Calculated properties

| compound | space group | case | method | theoretical energy gap [eV] | measured |
|---|---|---|---|---|---|
| orthorhombic NbTiReWS$_8$ | Pmm2 | - | GGA-PBE | 0.00 | - |
| tetragonal ordered Ga$_{0.5}$Al$_{0.5}$Sb | P$\bar{4}$m2 | - | GGA-PBE | 0.45 | - |
| MgZnO2 | P3m1 | -3% uniaxial strain along [0001] | PBE+D3(BJ) | 1.85 | MgZnO2 (alloy, P63mc): band gap = 4.5 eV (film) |
| rhombohedral Mg$_2$SnSiO$_6$ | R3 | - | GGA-PBE | 3.38 | - |